formula; space group; system; observed; method; remark; atomic volume [Å³ per atom]
Al3CuTi2W2; P4mm, no. 99; -; -; LAK; -; 15.5
TiTaC; I41md; -; -; PBEsol; -; 13.2
HInOSe; P2_1/m, no. 11; -; -; PBEsol; -; 16.8
Fr3HBrCl; C2/m; -; -; HSE06; -; 45.0
CsCl-type MnPd; -; -; volume 15.63 Å³/atom (diffraction); HSE03; not the ground state; 15.7
Cs2H2SSe; P1; -; -; HSE06; -; 33.6
H6NaRb5; P-62m, no. 189; -; -; optB88-vdW; -; 22.4
CdMg2O4Zn; Cm, no. 8; (001)-plane biaxial strain: -0.5%; -; MACE-MPA-0+D3(BJ) (machine-learned potential); -; 12.9
As3GeHg2PSi; P1, no. 1; -; -; r²SCAN+D3(BJ)-ATM; -; 23.6
BrCd2Cl5Li2; P1, no. 1; -; -; HSE06; -; 22.7
NiPdSc2; P4/mmm, no. 123; -; -; HISS; -; 16.8
NiIn2; Fm-3m; -; -; PBEsol; -; 19.2
AgIn4Ni; P4/mmm, no. 123; -; -; AM05; -; 21.2
K2BaO2; P-3m1; -; -; vdW-DF-cx; -; 21.2
zinc-blende HgTe; -; -; volume 33.85 Å³/atom (diffraction); Hartree-Fock+SOC; -; 37.6
Mo3Nb2W; Amm2, no. 38; -; -; HSE06; -; 16.2
Ba3NiO4; R-3c, no. 167; +2.4% axial strain in the [11-20] direction; -; PBEsol; -; 18.0
AlGaNP; R3m, no. 160; (0001)-plane biaxial strain: -1%; -; BLYP+D3(BJ); -; 15.6
Al2CO; R-3m, no. 166; (11-20)-plane biaxial strain: +1%; -; MACE-MPA-0 (machine-learned potential); -; 10.5
Hf2NSn; R-3m, no. 166; -; -; PET-MAD-S 1.6 (machine-learned potential); -; 16.9
Ca3N2; P-3m1, no. 164; -; -; AM05; -; 17.1
Cu3Au-type Ir3Ta; -; at 8 GPa; Ir3Ta (Pm-3m) at ambient pressure: volume 14.67 Å³/atom (diffraction); PBEsol; -; 14.4
KPSr; F-43m, no. 216; -; -; vdW-DF2; -; 35.4
Co2Yb; Fd-3m, no. 227; -; volume 15.04 Å³/atom (diffraction); LDA; doubtful; 12.9